Calculated properties

When Ga6Se5S in #156 is calculated with r2SCAN+D3(BJ), the volume is 23.9 Å³ per atom.
We ran HSE on MgS in #186 (started as P63mc) (remark: doubtful: it includes the strain energy of another functional's geometry) and found that its energy relative to the P3m1 structure is -1.97 meV/atom.
When KAlO2 in Pbca (-0.8% biaxial strain in the (001) plane) is calculated with r²SCAN, the lattice constant a is 5.375 Å, the lattice constant b is 10.80 Å, the lattice constant c is 15.58 Å, the density is 2.881 g/cm³, the mean distance to the nearest neighbour is 2.000 Å and the shortest distance from O to its first shell of neighbours is 1.754 Å. In experiments on KAlO2 (Pbca), a = 5.439, b = 10.924, c = 15.456 Å (300 K, diffraction, on the paper's own axes).
We ran BEEF-vdW on La6Bi3PSe2 in #12 and found that its density of states within about 0.4 eV of the Fermi level is 0.482 states/eV per atom.
When Al6PSb5 in Pmmm (at 4.5 GPa) is calculated with GGA-PBEsol, the density of states within about 0.4 eV of the Fermi level is 0.465 states/eV per atom.
When ZnAs2 in I4122 is calculated with r²SCAN, the energy of formation is -0.15 eV per atom. Experimentally, ZnAs2 (P21/c) has a formation enthalpy of -41.8 kJ/mol, or -0.144 eV/atom (single crystal, 298.15 K).
When CaAu2Sn7 in I4/mmm (+2.25% uniaxial strain along [001], other dimensions held) is calculated with HSE, the calculated band gap is 0.00 eV.
When SiP2O6F2 in #147 is calculated with rev-vdW-DF2, the energy of formation is -2.55 eV per atom.
When Co2N in #60 is calculated with r²SCAN (remark: doubtful), the energy of formation is 0.16 eV per atom.
We ran GGA-PBEsol on Ta2W3Ga in #65 and found that its energy of formation is 0.05 eV per atom.
When LuScCu2O2Se2 in P4mm (-3% uniaxial strain along [110]) is calculated with HSE, the calculated smallest direct gap is 2.373 eV and the median energy of the optical transitions is 6.414 eV.
When Ir7Ni in Fm-3m (-1.5% uniaxial strain along [110]) is calculated with GGA-PBEsol, the calculated band gap is 0.00 eV.
When Ca2IrGaO6 in #12 is calculated with r2SCAN+rVV10, the calculated band gap is 0.00 eV.
We ran GGA-PBEsol on Ti2Ta2Cr2C3 in C2/m (on the lattice of Ti2Ta2Nb2C3) and found that its calculated band gap is 0.00 eV.
When FeRh4CuGa2 in #123 is calculated with PET-OMat-S (machine-learned potential), the elastic constant C44 is 105.5 GPa, the Poisson's ratio (Hill average) is 0.324, the longitudinal speed of sound in a polycrystal is 5.314 km/s, the transverse speed of sound in a polycrystal is 2.709 km/s and the elastic Debye temperature is 378.9 K.
We ran r²SCAN on ordered Be2Hf0.25Ti0.75 in #69 and found that its energy of formation is -0.16 eV per atom.
When Pt2Ni in #71 (no spin) is calculated with r2SCAN-L, the density of states within about 0.4 eV of the Fermi level is 1.774 states/eV per atom.
We ran MS1 on Ir8Ge in #139 (on the lattice of Ni8Ge) and found that its density of states within about 0.2 eV of the Fermi level is 0.774 states/eV per atom.
When Sr3GeH2 in #63 is calculated with rev-vdW-DF2 (remark: doubtful: it includes the strain energy of another functional's geometry), the energy of formation is -0.56 eV per atom.
We ran r2SCAN+rVV10 on Sc2CuGeO5 in #156 and found that its reflectance at 589 nm is 14.14 %, its refractive index at 589 nm is 2.142, its extinction coefficient at 589 nm is 0.327, its refractive index at 193 nm is 2.637 and its extinction coefficient at 193 nm is 1.265.
When LaIn2BiSe4 in P2/m (+2.4% biaxial strain in the (010) plane) is calculated with SOGGA, the reflectance at 589 nm is 48.45 %, the refractive index at 193 nm is 0.882 and the extinction coefficient at 193 nm is 1.853.
We ran PET-OMat-S (machine-learned potential) on FeB-type TiSi (+2.25% shear strain between [001] and [010]) and found that its energy relative to the unstrained cell is 1.895 meV/atom and its shear stress is 1.821 GPa.
We ran OFR2 on CsMnC3N3 in #225 (-2.25% uniaxial strain along [111]) and found that its net moment is 0.12 μB per atom.
We ran HSE06+D3(BJ) on GaSeF in #12 and found that its calculated smallest direct gap is 3.112 eV.
We ran r2SCAN+D3(BJ) on H2TeNF5 in P21 and found that its energy of formation is -1.54 eV per atom.
When In2ScAl2N5 in #119 is calculated with PET-OMAD-S (machine-learned potential), the shear modulus (Hill average) is 64.75 GPa, the Young's modulus (Hill average) is 170.8 GPa, the elastic constant C11 is 271.6 GPa, the elastic constant C12 is 73.31 GPa, the elastic constant C13 is 131.2 GPa and the elastic constant C33 is 203.9 GPa.
We ran HSE on Na2CdSnCl6 in #146 and found that its calculated smallest direct gap is 4.023 eV.
We ran r²SCAN on Hg3Mg5S7Se in #156 and found that its density is 4.382 g/cm³, its mean distance to the nearest neighbour is 2.480 Å, its lattice constant a is 4.111 Å, its lattice constant c is 26.58 Å and its mean distance from the Mg site to its 4 nearest neighbours is 2.479 Å.
We ran MS2 on Ta4V6PbSi in #164 and found that its density of states within about 0.4 eV of the Fermi level is 1.053 states/eV per atom.
When TlPtAsO6 in #149 is calculated with MACE-MPA-0 (machine-learned potential), the shear modulus (Hill average) is 45.92 GPa, the Young's modulus (Hill average) is 119.7 GPa, the elastic constant C11 is 236.9 GPa, the elastic constant C12 is 106.3 GPa, the elastic constant C13 is 55.24 GPa and the elastic constant C33 is 105.2 GPa.
We ran GGA-PBEsol on Ba2TcSe4 in #139 (-1.2% biaxial strain in the (100) plane) and found that its volume is 26.7 Å³ per atom.
We ran GGA-PBEsol on RuAgF6 in #148 (-2.4% uniaxial strain along [0001]) (remark: doubtful) and found that its mean electron mass is 1.38 electron masses.